Computed values

Task: estimate the GGA-PBE result for Mg2HfSiO6 in R3 (-1.2% uniaxial strain along [0001]).
Answer: volume per atom 10 Å3/atom

In experiments on unstrained AlN (P63mc), the volume is 10.43 Å³/atom (diffraction).
Q: What does PBE+D4 give for wurtzite AlN in #186 ((0001) biaxial strain, ε = +1.2%)?
A: The volume per atom is 11 Å3/atom.